Simulation summary

When Ge5Pb2Si3 in I-4m2, #119 is calculated with GGA-PBEsol, the density is 5.757 g cm⁻³, the average distance from each atom to its closest neighbor is 2.484 Å, the lattice parameter a is 4.099 Å, the unit-cell edge length c is 29.59 Å and the mean distance d_avg of the 4 nearest atoms from the Pb site is 2.671 Å.
We ran GGA-PBEsol on MoFe2B4 in Immm (-1.5% uniaxial strain along [001]) and found that its electronic DOS in a window of about ±0.2 eV centered on the Fermi energy is 0.519 states/eV per atom, its near-E_F spin polarization is -59.29 %, its maximum site-projected spin moment is 0.687 μ_B, its strain energy E_s is 2.948 meV atom⁻¹ and its uniaxial stress (tension positive) is -7.869 GPa.
When Ge2MgO6Zn in R3, #146 (under biaxial strain of +2% in the (0001) plane) is calculated with GW (G0W0 from PBE), the theoretical E_g (direct) is 4.732 eV.
When N4NbTaTi2 in Pmm2, #25 is calculated with GGA-PBEsol, the ΔE_f is -1.57 eV per atom.
When Si9Sn in I-4, #82 is calculated with r²SCAN, the density is 2.896 g cm⁻³, the average distance from each atom to its closest neighbor is 2.377 Å, the lattice parameter a is 8.762 Å, the unit-cell edge length c is 5.549 Å and the mean distance d_avg of the 4 nearest atoms from the Sn site is 2.571 Å.
When δ′-NNb (initial structure: NiAs type) is calculated with MACE-MPA-0 (machine-learned potential), the ΔE_f is -1.00 eV per atom. In the lab, NNb (hexagonal) shows a formation enthalpy of -55.9 kcal/mol (298 K).
When CoGe3Hf3Pd2 in Amm2, #38 is calculated with GGA-PBE, the atomic volume is 16.5 Å^3/atom.
We ran LAK on Zr2CSi in Pmmn (at 3 GPa) and found that its theoretical energy gap is 0.00 eV.
When GaO4Sb in P3_121, #152 is calculated with GGA-PBEsol, the average electron effective mass is 0.41 m0.
When Cl2FLi3 in I4/mmm, #139 is calculated with HSE06@PBE, the theoretical E_g (direct) is 7.745 eV.
When Ruddlesden–Popper O7Sr3V2 is calculated with PBE+U, the lattice parameter a is 3.973 Å and the unit-cell edge length c is 19.94 Å. Experimentally, O7Sr3V2 (I4/mmm) has a = 3.839, c = 20.262 Å (single crystal, single-crystal diffraction).
When AsCeIr in P6_3/mmc, #194 is calculated with GGA-PBEsol, the density is 11.42 g cm⁻³, the average distance from each atom to its closest neighbor is 2.670 Å, the lattice parameter a is 4.254 Å, the unit-cell edge length c is 7.555 Å and the mean distance d_avg of the 3 nearest atoms from the Ir site is 2.456 Å.